V2CoIrNi2Si6 (Pm), 1 + 1 superlattice
functional: DFT-HSE06
atomic volume: 13.5 Å^3/atom

1T-PdSe2 (P-3m1)
functional: DFT (LDA)
atomic volume: 18.8 Å^3/atom
lab value: PdSe2 (Pbca): volume = 21.20 Å³/atom (diffraction)

MoTiS2Se2 (P3m1)
functional: DFT (LDA)
atomic volume: 18.7 Å^3/atom

SnHg2GeAs2P2 (P-4), superlattice, 2/2 stacking
functional: DFT-PBEsol
atomic volume: 25.1 Å^3/atom